{"formula": "Lu2AsSb", "sg": "R-3m", "case": "on the lattice of Y2AsSb", "xc": "r2SCAN meta-GGA", "theoretical bandgap [eV]": 0.00}
{"formula": "TiPdGe", "sg": "P-62m", "case": "+2% uniaxial strain along [1-100], other dimensions held", "xc": "r2SCAN meta-GGA", "theoretical bandgap [eV]": 0.00}
{"formula": "Ni12PtFeCo4", "sg": "P-1, triclinic", "case": "-2% [100] uniaxial strain", "xc": "HSE06 hybrid DFT", "theoretical bandgap [eV]": 0.00}
{"formula": "InCs2SbI6", "sg": "Fm-3m, cubic", "xc": "r2SCAN meta-GGA", "theoretical bandgap [eV]": 0.00}
{"formula": "GaAsO3", "sg": "R3m, rhombohedral", "xc": "GGA-PBEsol", "theoretical bandgap [eV]": 2.59}
{"formula": "ZnHgMg2S4", "sg": "P3m1, trigonal", "xc": "DD-r2SCANH", "theoretical bandgap [eV]": 2.60}
{"formula": "C8H4Cl2N2", "sg": "C2/c, monoclinic", "xc": "DFT-LDA", "theoretical bandgap [eV]": 2.50}
{"formula": "V2Ni2Si3Ge", "sg": "P4mm, tetragonal", "xc": "HSE06 hybrid DFT", "theoretical bandgap [eV]": 0.00}
{"formula": "TiCdSi2O7", "sg": "C2, monoclinic", "xc": "r2SCAN meta-GGA", "theoretical bandgap [eV]": 3.35}
{"formula": "Zr2TiRh3", "sg": "Immm", "case": "+3% uniaxial strain along [001]", "xc": "GGA-PBEsol", "theoretical bandgap [eV]": 0.00}
{"formula": "Co3Zn2Ge", "sg": "P-3m1", "xc": "DFT-LDA", "theoretical bandgap [eV]": 0.00}
{"formula": "TlOsBr6", "sg": "R-3m, rhombohedral", "case": "at the lattice parameters of OsTlCl6", "xc": "GGA-PBEsol", "remark": "doubtful: the gap is so narrow that the bands may be crossed or inverted", "theoretical bandgap [eV]": 0.14}
{"formula": "SnCdO2", "sg": "Pmm2, orthorhombic", "case": "8 GPa", "xc": "HISS", "theoretical bandgap [eV]": 1.01}
{"formula": "Ir2UGe2", "sg": "I4/mmm, tetragonal", "case": "+3% equibiaxial strain in (001), other strain components zero", "xc": "optB86b-vdW", "remark": "not the ground state", "theoretical bandgap [eV]": 0.00}
{"formula": "Hg2Cd5Te7", "sg": "R3m, rhombohedral", "xc": "HSE06 hybrid DFT", "theoretical bandgap [eV]": 0.84}
{"formula": "MnS2", "sg": "Fd-3m, cubic", "case": "at the lattice parameters of TiS2", "xc": "GGA-PBEsol", "theoretical bandgap [eV]": 0.00, "observed": "unstrained MnS2 (Pa-3): band gap 2.0 eV (approximate value quoted from Zhou et al.)"}
{"formula": "Lu8AsP3Sb4", "sg": "I4/mmm, tetragonal", "xc": "HSE06 hybrid DFT", "theoretical bandgap [eV]": 0.00}
{"formula": "Al2CaBaO5", "sg": "Cm, monoclinic", "xc": "HSE06 hybrid DFT", "theoretical bandgap [eV]": 4.49}
{"formula": "Be3Cd3Se2Te4", "sg": "Cm, monoclinic", "xc": "HSE06 hybrid DFT", "theoretical bandgap [eV]": 2.17}
{"formula": "VWCd2N4", "sg": "P-6m2, hexagonal", "case": "at the lattice parameters of Cd2WMoN4", "xc": "revTPSS", "theoretical bandgap [eV]": 0.00}
{"formula": "InTlK4Cl6", "sg": "C2/m, monoclinic", "case": "+1.5% equibiaxial strain in (010), other strain components zero", "xc": "DFT-LDA", "theoretical bandgap [eV]": 3.32}
{"formula": "In5PAs4", "sg": "Imm2", "case": "+0.75% biaxial strain in the (100) plane", "xc": "GGA-PBEsol", "theoretical bandgap [eV]": 0.00}
{"formula": "HfSnPt2Te8", "sg": "P2/m", "xc": "rSCAN", "theoretical bandgap [eV]": 0.00}
{"formula": "Be4CdS3Te2", "sg": "Imm2, orthorhombic", "case": "+3.38% shear deformation between [001] and [100]", "xc": "HLE16", "theoretical bandgap [eV]": 1.86}
{"formula": "Ti2TaSiC4", "sg": "P3m1, trigonal", "case": "biaxial ε∥ = -3%, (10-10) plane", "xc": "HSE06 hybrid DFT", "theoretical bandgap [eV]": 0.00}
{"formula": "Ca3Sn2GeF18", "sg": "R32", "case": "on the lattice of Sr3Sn2GeF18", "xc": "GW (G₀W₀@r2SCAN)", "theoretical bandgap [eV]": 9.78}
{"formula": "Al3Co8Mg4Si", "sg": "Pm-3m, cubic", "xc": "r2SCAN+rVV10", "theoretical bandgap [eV]": 0.00}
{"formula": "ZnTe", "sg": "P6_422, hexagonal", "case": "-3.6% equibiaxial strain in (11-20), other strain components zero", "xc": "HSE06 hybrid DFT", "theoretical bandgap [eV]": 1.49, "observed": "unstrained ZnTe (cubic, F-43m): band gap 2.25 eV (300 K)"}
{"formula": "C10H6Br2AuI4N2", "sg": "P-1, triclinic", "xc": "MS-PBEl", "theoretical bandgap [eV]": 0.00}
{"formula": "C7H3F2As", "sg": "P2_1/m, monoclinic", "xc": "HSE12s", "theoretical bandgap [eV]": 2.95}
{"formula": "Pt3Pd4Cu", "sg": "I4/mmm", "case": "at 15 GPa", "xc": "PBEsol+DMFT", "theoretical bandgap [eV]": 0.00}
{"formula": "Zn2PbSeTe2", "sg": "P3m1, trigonal", "xc": "r2SCAN meta-GGA", "theoretical bandgap [eV]": 0.80}